r²SCAN run on rhombohedral CdIn2GeO6 (R-3, #148) (remark: without LO-TO splitting) finished: maximum zone-center phonon frequency (no LO-TO splitting) = 693 cm⁻¹
SevenNet-0 (machine-learned potential) run on MgCu2SnSe4 (I-4), +3% shear strain between [110] and [001] finished: frequency of the lowest Γ-point optical mode (negative values denote imaginary frequencies) = 47.17 cm⁻¹
r²SCAN run on trigonal K3HF2 (P-3m1, #164) finished: electron effective mass = 0.56 mₑ
HSE06+BSE run on CsRbCdZnF6 (F-43m) finished: lowest direct exciton binding energy = 0.880 eV, n(589 nm) with excitonic effects = 1.628
r²SCAN run on delafossite YCuO2 (R-3m, #166) finished: lattice parameter a = 3.531 Å, lattice parameter c = 17.06 Å, D_calc = 4.990 g/cc, mean nearest-neighbour (NN) spacing = 1.933 Å, mean bond length at the Y site for 6-fold coordination = 2.282 Å [experiment: a = 3.533, c = 17.136 Å (delafossite)]
r²SCAN run on orthorhombic InAlAsSb (Pmm2, #25), uniaxial ε_[010] = +2.4%, ε⊥ = 0 finished: mean nearest-neighbour (NN) spacing = 2.637 Å, minimum first-shell distance around As = 2.521 Å, distance from arsenic to the furthest atom in its first coordination sphere = 2.689 Å
SevenNet-l3i5 (machine-learned potential) run on Cu2ZnGeSe4 (I-4) finished: elastic stiffness coefficient c44 = 28.23 GPa, isotropic Poisson ratio (VRH) = 0.342, polycrystalline longitudinal elastic wave velocity vl = 4.027 km s⁻¹, isotropic aggregate VS = 1.974 km s⁻¹, Debye temperature derived from elastic moduli = 233.7 K [experiment: Cu2ZnGeSe4 (I-42m): Debye temperature = 260 K (polycrystal, from elastic constants, from ultrasonic pulse-echo speeds of sound)]
GGA-PBEsol run on monoclinic RbNaGe2H6 (Pm, #6) finished: static relative permittivity = 9.1
r²SCAN run on triclinic NaAg2BiBr4Cl2 (P1, #1) finished: mean bond length at the Cl site for 4-fold coordination = 2.833 Å
r²SCAN run on trigonal Cu2HfAs2 (P-3m1, #164) finished: DOS near EF (about ±0.2 eV) = 0.124 states/eV per atom
PET-OMat-S (machine-learned potential) run on orthorhombic In4AlP3Sb2 (Imm2, #44), in the unit cell of In4AlAs3Sb2 (remark: without LO-TO splitting) finished: maximum zone-center phonon frequency (no LO-TO splitting) = 325 cm⁻¹
r²SCAN run on Mg3BN3 (P4/mmm), -1% uniaxial strain along [001] finished: average lateral strain = 0.171 %
GGA-PBEsol run on orthorhombic HfV3N4 (Pmm2, #25) finished: Debye temperature derived from elastic moduli = 725.1 K
HSEsol run on hexagonal titanium (P6/mmm, #191), uniaxial [0001] strain of +1.5% (remark: without LO-TO splitting) finished: maximum zone-center phonon frequency (no LO-TO splitting) = 250 cm⁻¹
HSE run on hexagonal Ni2InSn (P63/mmc, #194) finished: frequency of the lowest Γ-point optical mode (negative values denote imaginary frequencies) = 68.44 cm⁻¹
r2SCAN+SOC run on Co6Zn3Si2Ge (Cmmm), +2% biaxial strain in the (001) plane finished: DOS near EF (about ±0.4 eV) = 0.527 states/eV per atom, strain-induced change in total energy = 5.795 meV atom⁻¹, mean biaxial stress (tension positive) = 4.810 GPa
GGA-PBEsol run on trigonal Hg6SSe2Te3 (P3m1, #156) finished: cell volume per atom = 31.0 Å3/atom
HSE run on Hf2RhAu3 (P4mm), -1% uniaxial strain along [110] finished: cell volume per atom = 17.7 Å3/atom
GGA-PBEsol run on CeIrSi3 (I4mm) finished: cell volume per atom = 17.1 Å3/atom
SCAN+rVV10 run on Ta3TiSi8 (C222) finished: DOS near EF (about ±0.4 eV) = 0.294 states/eV per atom, enthalpy of mixing ΔH_mix from the Fddd end members TiSi2 and TaSi2 = -8.914 meV atom⁻¹
B3LYP run on orthorhombic HfSiC2 (Pmc21, #26), biaxial ε∥ = -1.2%, (001) plane finished: calculated Eg (direct) = 1.438 eV
r²SCAN run on monoclinic AgTlTe2 (C2/m, #12) finished: DOS near EF (about ±0.4 eV) = 0.635 states/eV per atom, highest zone-center phonon frequency of the computed cell = 116.9 cm⁻¹
vdW-DF3-opt1 run on trigonal TiSn2O6 (P-31m, #162) (remark: without LO-TO splitting) finished: maximum zone-center phonon frequency (no LO-TO splitting) = 697 cm⁻¹
SevenNet-l3i5 (machine-learned potential) run on hexagonal ZrPdIn (P63/mmc, #194) finished: frequency of the lowest Γ-point optical mode (negative values denote imaginary frequencies) = 75.26 cm⁻¹